Simulation summary

PdNi2InSb (No. 156) by HSE12 (remark: without LO-TO splitting) => highest Γ-point phonon frequency 275 cm⁻¹
Al2GeTe (No. 122) by DFT-r2SCAN (remark: without LO-TO splitting) => highest Γ-point phonon frequency 387 cm⁻¹
Ta3WCo2 (No. 42), +1.5% biaxial strain in the (001) plane, other dimensions held by EAM (force field) (remark: without LO-TO splitting) => highest Γ-point phonon frequency 295 cm⁻¹
ordered Mg0.5Zn0.5Pd (No. 123) by DFT-PBEsol (remark: without LO-TO splitting) => highest Γ-point phonon frequency 280 cm⁻¹
Si3C (No. 164), +2% uniaxial strain along [11-20] by GFN1-xTB (tight binding) (remark: without LO-TO splitting) => highest Γ-point phonon frequency 658 cm⁻¹
GaAl3As2PSb (Pm), -0.5% biaxial strain in the (001) plane by GFN1-xTB (tight binding) (remark: without LO-TO splitting) => highest Γ-point phonon frequency 411 cm⁻¹
CdBiS2I (C2/m) by DFT-HSE06 (remark: without LO-TO splitting) => highest Γ-point phonon frequency 311 cm⁻¹
NbOCl2Br (No. 12), at 2 GPa by rVV10 (remark: without LO-TO splitting) => highest Γ-point phonon frequency 392 cm⁻¹
Pb2HgSn2S5 (R-3m) by PET-OMat-S (machine-learned potential) (remark: without LO-TO splitting) => highest Γ-point phonon frequency 223 cm⁻¹
Mg4Bi2AsPO12 (No. 38), at 6 GPa by DFT-r2SCAN (remark: without LO-TO splitting) => highest Γ-point phonon frequency 1138 cm⁻¹
Sc2Cd (No. 63) by DFT-PBEsol (remark: without LO-TO splitting) => highest Γ-point phonon frequency 243 cm⁻¹
Nb4B2SnTe (No. 187), +1.2% uniaxial strain along [11-20] by MACE-MPA-0 (machine-learned potential) (remark: without LO-TO splitting) => highest Γ-point phonon frequency 473 cm⁻¹
GeSiC (No. 156), at 12 GPa by PET-OMat-S (machine-learned potential) (remark: without LO-TO splitting) => highest Γ-point phonon frequency 782 cm⁻¹
Mg2Pt5Cu (No. 139) by PET-OMAD-S (machine-learned potential) (remark: without LO-TO splitting) => highest Γ-point phonon frequency 298 cm⁻¹
Hf3ZrGe4Sb4 (No. 107) by DFT-r2SCAN (remark: without LO-TO splitting) => highest Γ-point phonon frequency 215 cm⁻¹
Pb2CdSnSe4 (R3m), +1.6% uniaxial strain along [0001] by DFT-PBEsol (remark: without LO-TO splitting) => highest Γ-point phonon frequency 157 cm⁻¹
ScRuCo2C (No. 123), +2% biaxial strain in the (001) plane by DFT-PBEsol (remark: without LO-TO splitting) => highest Γ-point phonon frequency 619 cm⁻¹
Ca2La2Ir (No. 123) by vdW-DF-C09 (remark: without LO-TO splitting) => highest Γ-point phonon frequency 237 cm⁻¹
Pb3ZnS3Te (No. 160) by PET-MAD-S 1.6 (machine-learned potential) (remark: without LO-TO splitting) => highest Γ-point phonon frequency 289 cm⁻¹
Ga3AlP2Sb2 (Cmm2), +4.5% uniaxial strain along [001] by DFT-HSE06 (remark: without LO-TO splitting) => highest Γ-point phonon frequency 382 cm⁻¹
YSc3Al4Sn4 (Cm) by SevenNet-0 (machine-learned potential) (remark: without LO-TO splitting) => highest Γ-point phonon frequency 269 cm⁻¹
Mg2ZnC3N6 (No. 12), at 4 GPa by DFT-r2SCAN (remark: without LO-TO splitting) => highest Γ-point phonon frequency 2149 cm⁻¹
In4GeS3 (No. 139), -1% uniaxial strain along [100] by PET-OMat-S (machine-learned potential) (remark: without LO-TO splitting) => highest Γ-point phonon frequency 195 cm⁻¹
zinc blende AlAs by DFT-PBEsol (remark: without LO-TO splitting) => highest Γ-point phonon frequency 353 cm⁻¹; vs expt.: highest zone-centre phonon = 363 cm⁻¹ (zinc blende, Raman)
MgAl2HfO6 (No. 146) by DFT-r2SCAN (remark: without LO-TO splitting) => highest Γ-point phonon frequency 720 cm⁻¹
HfV3 (No. 225) by DFT-HSE06 (remark: without LO-TO splitting) => highest Γ-point phonon frequency 232 cm⁻¹
Mg3BN3 (P63/mmc), -3% biaxial strain in the (0001) plane by DFT-PBEsol (remark: without LO-TO splitting) => highest Γ-point phonon frequency 1839 cm⁻¹
SiO2 (No. 9), -0.8% biaxial strain in the (010) plane by DFT-r2SCAN (remark: without LO-TO splitting) => highest Γ-point phonon frequency 1253 cm⁻¹; vs expt.: unstrained SiO2 (P42/mnm): highest zone-centre phonon = 966.2 cm⁻¹ (Raman)
La2AlSi2 (No. 71) by PET-MAD-S 1.6 (machine-learned potential) (remark: without LO-TO splitting) => highest Γ-point phonon frequency 255 cm⁻¹
Ag3Au5 (Amm2) by EAM (force field) (remark: without LO-TO splitting) => highest Γ-point phonon frequency 168 cm⁻¹
SrNiF6 (No. 166), -3% biaxial strain in the (11-20) plane by DFT-r2SCAN (remark: without LO-TO splitting) => highest Γ-point phonon frequency 657 cm⁻¹
SrHSBr (P63mc) by DFT-PBEsol (remark: doubtful: it relaxed to a cell whose proportions differ from the given one's by over 8%; without LO-TO splitting) => highest Γ-point phonon frequency 2610 cm⁻¹